DFT (PBEsol) predicts that intermetallic Mg2Ir2Li3Zn (space group No. 21) has a formation energy of -0.1 eV per atom.
HSE06 hybrid DFT predicts that Ag8P (silver phosphide) (space group No. 139) (remark: doubtful: it includes the strain energy of another functional's geometry) has a formation energy of 0.1 eV per atom.
r2SCAN meta-GGA predicts that NiTeS (space group No. 156) (remark: doubtful: it includes the strain energy of another functional's geometry) has a formation energy of -0.3 eV per atom.
r2SCAN meta-GGA gives δ-TaNO a formation energy of -2.1 eV per atom.
r2SCAN meta-GGA predicts that CaRbBrI2 (space group No. 11) has a formation energy of -2.1 eV per atom.
r2SCAN meta-GGA predicts that Pu3Ga (space group Pm-3m) (remark: not the ground state; doubtful: it includes the strain energy of another functional's geometry) has a formation energy of -0.5 eV per atom. Experiment gives it a formation enthalpy of -158.2 kJ/mol (solution calorimetry).
r2SCAN meta-GGA gives In2ZnPdIr2TiHf2 (space group No. 38) a formation energy of -0.7 eV per atom.
SevenNet-l3i5 (machine-learned potential) predicts that YbCr2Si2 (ytterbium chromium silicide) (space group No. 139) has a formation energy of -0.3 eV per atom.
MACE-MPA-0 (machine-learned potential) gives Cd2Mg2TeSe3 (space group No. 5) a formation energy of -0.9 eV per atom.
RPA@PBEsol predicts that TaTi3P4 (space group C2) (remark: doubtful: it includes the strain energy of another functional's geometry) has a formation energy of -1.0 eV per atom.
optB88-vdW predicts that Ta2PtTe5Se (space group No. 8) (remark: doubtful: it includes the strain energy of another functional's geometry) has a formation energy of -0.4 eV per atom.
r2SCAN+D3(BJ)-ATM gives Ta2WVS8 (tantalum tungsten vanadium sulfide) (space group No. 25) (remark: doubtful: it includes the strain energy of another functional's geometry) a formation energy of -1.2 eV per atom.
r2SCAN+D3(BJ)-ATM+SOC predicts that Y2BiTe (yttrium bismuth telluride) (space group No. 166) (remark: doubtful: it includes the strain energy of another functional's geometry) has a formation energy of -1.4 eV per atom.
r2SCAN meta-GGA gives V3Ga2C (vanadium gallium carbide) (space group No. 213) a formation energy of -0.5 eV per atom.
DFT (PBEsol) predicts that Li4BaBiSb (lithium barium bismuth antimonide) (space group No. 10) has a formation energy of -0.8 eV per atom.
DFT (PBEsol) gives BaGd2PdO5 (barium gadolinium palladium oxide) (space group No. 127) a formation energy of -2.7 eV per atom.
rev-vdW-DF2 predicts that PtPd3Se8 (platinum palladium selenide) (space group No. 12) has a formation energy of -0.3 eV per atom.
r2SCAN meta-GGA gives Au4Cu2Li2Zn (space group C2/m) a formation energy of -0.3 eV per atom.
DFT-LDA predicts that Cd4S2TeSe (space group No. 82) has a formation energy of -0.6 eV per atom.
PET-OMat-S+D3(BJ) (machine-learned potential) gives ZrHf4S4Se6 (space group No. 8) a formation energy of -1.5 eV per atom.
DFT (PBEsol) gives intermetallic CrNi5 (space group No. 189) a formation energy of 0.0 eV per atom.
TM gives C40 titanium disilicide a formation energy of -0.7 eV per atom. Measurements on TiSi2 (Fddd) find a formation enthalpy of -42.9 kcal/mol (298 K).
OFR2 gives BeZn3HgTe5 (space group P1) (remark: doubtful: it includes the strain energy of another functional's geometry) a formation energy of -0.4 eV per atom.
DFT-LDA gives intermetallic NbSn2 (space group No. 140) (remark: doubtful: it includes the strain energy of another functional's geometry) a formation energy of -0.1 eV per atom.